DFT results

Task: estimate the DFT-PBE result for IrCo2 (space group P-3m1).
Answer: calculated band gap 0.00 eV

Q: What does PBE0 give for ScGaAl2P4 (space group Pm)?
A: The calculated band gap is 2.99 eV.

Task: estimate the DFT-PBE result for orthorhombic TiSi(010) surface (space group #65) (4.1 Å thick film).
Answer: calculated band gap 0.00 eV
Experiment gives bulk TiSi (Pnma) a band gap of 0 eV (metallic, no gap).

Q: What does WC give for cubic MgZnAl4O8 (space group #216)?
A: The calculated band gap is 4.43 eV.

Task: estimate the hybrid DFT (HSE06) result for half-Heusler ScPtSb (space group F-43m).
Answer: calculated band gap 1.00 eV

Q: What does DFT-PBEsol give for monoclinic Cu3AlIn2O6(010) surface (space group #12) (9.5 Å thick film)?
A: The calculated band gap is 0.36 eV.

Task: estimate the DFT-PBEsol result for trigonal CO2(0001) surface (space group #152) (4.6 Å thick film).
Answer: calculated band gap 5.47 eV

Q: What does DFT (LDA) give for trigonal Cd2ZnTe3(11-20) surface (space group #156) (6.9 Å thick film)?
A: The calculated band gap is 1.47 eV.

Q: What does DFT (LDA) give for monoclinic InAl2N3 (space group #8)?
A: The calculated band gap is 1.71 eV.

Task: estimate the MS2 result for TiPdSi2 (space group P21/m).
Answer: calculated band gap 0.00 eV

Task: estimate the HSE06@PBE result for a (100)-oriented surface of sellaite (MgF2) (7.0 Å thick film).
Answer: calculated band gap 8.57 eV
Experimentally, bulk MgF2 (P42/mnm) has a band gap of 12.2 eV.

Q: What does HSE03 give for trigonal SiSSe (space group #156)?
A: The calculated band gap is 1.15 eV.

Task: estimate the HSE06@PBE result for low quartz (SiO2).
Answer: calculated band gap 7.69 eV
Experimentally, it has a band gap of 9.0 eV (quartz, approximate).

Task: estimate the rev-vdW-DF2 result for a 2D form of r-BN (space group #160) (5-layer slab).
Answer: calculated band gap 3.85 eV
Experiment gives BN (R3m) an optical gap of 6.15 eV (film, 1 layer, 4 K, deep-UV reflectance contrast).

Q: What does hybrid DFT (HSE06) give for rhombohedral InGa3O6 (space group #146)?
A: The calculated band gap is 3.88 eV.
When (In0.25Ga0.75)2O3 (alloy) is measured, the band gap is 4.55 eV (film).

Task: estimate the DFT-PBE result for the (11-20) surface of NiPt (space group R-3m) (8.1 Å film).
Answer: calculated band gap 0.00 eV
When bulk Pt0.5Ni0.5 (alloy, disordered fcc, Fm-3m) is measured, the band gap is 0 eV (a metal, no gap).

Q: What does PBEsol+D3 give for orthorhombic SnSiO4 (space group #31)?
A: The calculated band gap is 1.45 eV.

Task: estimate the HSEsol result for orthorhombic Cs2LiVS4(100) surface (space group #70) (7.3 Å thick film) (remark: doubtful: the gap is so narrow that the bands may be crossed or inverted).
Answer: calculated band gap 0.14 eV

Q: What does HSE06@PBE give for phenacite-type Ge3N4(0001) surface (6.2 Å thick film)?
A: The calculated band gap is 2.30 eV.

Q: What does PBE0 give for trigonal SnSi5(11-20) surface (space group #156) (H-terminated 4.0 Å slab)?
A: The calculated band gap is 3.45 eV.

Q: What does DFT-PBE give for the (100) surface of ZrSiSe (space group P4/nmm) (9.0 Å film)?
A: The calculated band gap is 0.00 eV.

Q: What does HSE06@PBE give for InAl2As2Sb (space group Imm2)?
A: The calculated band gap is 1.29 eV.

Q: What does MS2 give for tetragonal CaNiGeH (space group #129)?
A: The calculated band gap is 0.00 eV.

Task: estimate the RPBE result for the (010) surface of TiVO4 (space group Cmmm) (6.5 Å film).
Answer: calculated band gap 0.00 eV